DFT results

Ag8BC3 (space group Pm-3m, cubic) was studied in PET-OMAD-S (machine-learned potential), where its mean atomic volume equals 14 Å³/atom.
TiMoCu (space group P4/nmm) (-1.5% biaxial strain in the (100) plane) was studied in DFT-PBEsol, where its e-ph coupling constant equals 0.246 and its electron MFP at 300 K equals 10.57 nm.
Within DFT-r2SCAN, LiCd2GaSe4 (space group I-4, tetragonal) is found to have an electron band mass of 0.16 m_e.
Within DFT-r2SCAN, Ba6GeO8 (space group Fm-3m) is found to have a mean atomic volume of 20 Å³/atom.
Hg2Zn4TeSSe4 (space group C2, monoclinic) was studied in DFT-r2SCAN, where its theoretical band gap equals 0.8 eV.
CuRh2Zn (space group I-4m2) was studied in DFT-PBEsol, where its total magnetic moment per atom equals 0.1 μB/atom.
ordered Sc0.5In0.5N (space group I4_1/amd, tetragonal) was studied in DFT-PBEsol, where its elastic stiffness c13 equals 138.2 GPa, its elastic stiffness c33 equals 326.1 GPa, its elastic stiffness c44 equals 136.6 GPa, its polycrystalline Poisson's ratio ν (Hill average) equals 0.254, its speed of sound (longitudinal, polycrystalline) equals 7.279 km s⁻¹ and its polycrystalline shear wave velocity equals 4.180 km s⁻¹.
Within DFT-r2SCAN, TaB (space group Cmcm) (+4.5% shear strain between [100] and [010]) is found to have an average nearest-neighbor distance ⟨dNN⟩ of 2.133 angstrom, a shortest B–neighbor distance in the first coordination shell of 1.892 angstrom and a longest B–X distance (X = first-shell neighbor) of 1.892 angstrom.
La2Co2AlSi (space group P4mm, tetragonal) was studied in MACE-MPA-0 (machine-learned potential), where its elastic stiffness c44 equals 18.03 GPa, its polycrystalline Poisson's ratio ν (Hill average) equals 0.246, its speed of sound (longitudinal, polycrystalline) equals 3.475 km s⁻¹, its polycrystalline shear wave velocity equals 2.017 km s⁻¹ and its elastic-constant Debye temperature TD equals 242.0 K.
Within r²SCAN+rVV10, TiNi2Al (space group P4/mmm, tetragonal) is found to have a near-Fermi-level density of states (DOS, window half-width ≈ 0.2 eV) of 0.775 states/eV per atom and an avg. Fermi velocity vF of 3.533 10⁵ m/s.
BeHgZnS3 (space group Imm2) (+0.75% biaxial strain in the (100) plane) was studied in DFT-PBEsol, where its ΔE vs. the undeformed cell equals 0.945 meV/atom and its average in-plane normal stress (+ tensile, − compressive) equals 1.052 GPa.
Within DFT-r2SCAN, Nb2Ru3Co (space group R-3m, rhombohedral) (on the lattice of Nb2Fe3Co) is found to have a near-Fermi-level density of states (DOS, window half-width ≈ 0.2 eV) of 1.058 states/eV per atom.
CdHg5Se3Te3 (space group P3m1, trigonal) was studied in Stillinger-Weber (force field), where its lowest optical-branch frequency at the BZ center (negative for an imaginary mode) equals 20.22 cm-1.
Within r²SCAN+D3(BJ), Sc2H2FBr3 (space group P3m1, trigonal) (remark: without LO-TO splitting) is found to have a highest phonon wavenumber at q = 0 (without LO–TO splitting) of 1255 cm-1.
BeCdGe2As4 (space group I-4, tetragonal) (-1% uniaxial strain along [001]) was studied in GLLB-SC, where its theoretical band gap equals 0.8 eV.
SiSSe (space group Ima2, orthorhombic) (+1% biaxial strain in the (010) plane) was studied in HSE06+D3, where its longest Se–X distance (X = first-shell neighbor) equals 2.271 angstrom.
Within DFT-PBEsol, CaIrO3-type MgSiO3 (-1% uniaxial strain along [010]) (remark: without LO-TO splitting) is found to have a highest phonon wavenumber at q = 0 (without LO–TO splitting) of 806 cm-1. When unstrained MgSiO3 (R-3) is measured, the highest zone-centre phonon is 802 cm⁻¹ (powder, 293 K, Raman spectroscopy).
Within HISS+SOC, SrPdCd4 (space group F-43m) is found to have a theoretical band gap of 0.0 eV.
Within DFT-HSE06, Pb2CdSn3Se6 (space group C2/m, monoclinic) (on the lattice of Pb2CdSn3S6) is found to have a theoretical Eg (direct) of 0.390 eV.
WPtRu (space group P4/nmm, tetragonal) was studied in DFT-r2SCAN, where its mean atomic volume equals 15 Å³/atom.
Within r²SCAN+D3(BJ), w-BN (space group P6_3mc, hexagonal) (+1% biaxial strain in the (11-20) plane) is found to have a ΔE vs. the undeformed cell of 3.623 meV/atom and an average in-plane normal stress (+ tensile, − compressive) of 10.30 GPa.
rock-salt ScSe (space group Fm-3m, cubic) (+1.5% biaxial strain in the (110) plane) was studied in MS2, where its theoretical band gap equals 0.0 eV.
Within MACE-MPA-0 (machine-learned potential), NiZnGe (space group P4/nmm) is found to have a polycrystalline shear modulus in the Voigt-Reuss-Hill approximation of 27.46 GPa, a modulus of elasticity (Hill average) of 74.87 GPa, an elastic stiffness c11 of 137.9 GPa, an elastic stiffness c12 of 40.64 GPa, an elastic stiffness c13 of 79.05 GPa and an elastic stiffness c33 of 176.4 GPa.
Within rVV10, rhombohedral Sb2Te3 (+2.4% shear strain between [11-20] and [0001]) (remark: without LO-TO splitting) is found to have a highest phonon wavenumber at q = 0 (without LO–TO splitting) of 155 cm-1. When unstrained Sb2Te3 (rhombohedral, R-3m) is measured, the highest zone-centre phonon is 165 cm⁻¹ (Raman spectroscopy).